DFT results

* BrCs2N3 [P4/mbm, No. 127]: MACE-MPA-0 (machine-learned potential) atomic volume 30.7 Å³/atom
* rock-salt AgF [Fm-3m, No. 225]: r2SCAN meta-GGA atomic volume 14.9 Å³/atom [expt.: volume = 14.89 Å³/atom (diffraction)]
* Cl2HgO2Pb2 [C2/m, No. 12]: HSE06 hybrid DFT atomic volume 22.9 Å³/atom
* K3Li2Na2RbTe4 [Fmm2, No. 42]: PET-OMat-S (machine-learned potential) atomic volume 34.0 Å³/atom
* ClSbSe [C2/m, No. 12]: r²SCAN+D3(BJ) atomic volume 27.5 Å³/atom
* AgAu3Cd2O8 [P-1]: HSE06 hybrid DFT atomic volume 12.7 Å³/atom
* NbNiO4 [I41md, No. 109]: DFT (PBEsol) atomic volume 10.4 Å³/atom
* Cu4Hg2PbGeS6Se2 [Cm]: MACE-MPA-0 (machine-learned potential) atomic volume 22.5 Å³/atom
* SrZrO3 [Pnma]: rigid-ion Morse (force field) atomic volume 14.0 Å³/atom [expt.: volume = 13.79 Å³/atom (diffraction)]
* N8Si3Sn3 [Pm, No. 6]: HSE06 hybrid DFT atomic volume 13.2 Å³/atom
* Se2TaTe2Zr [C2/m, No. 12]: r²SCAN+D3(BJ) atomic volume 26.1 Å³/atom
* Hf2ZrC2N [P-3m1]: PET-MAD-S 1.6 (machine-learned potential) atomic volume 12.5 Å³/atom